DFT results

Ta2Nb7 (C2/m); PET-OMAD-S (machine-learned potential); volume: 17.6 Å³/atom
SnS (P4/nmm); PBEsol; volume: 23.7 Å³/atom [observed: SnS (Pnma): volume = 24.54 Å³/atom (diffraction)]
SrIn5 (Cmmm); PBEsol; volume: 26.7 Å³/atom
scheelite-type barium tungstate (No. 88); PBEsol; volume: 16.5 Å³/atom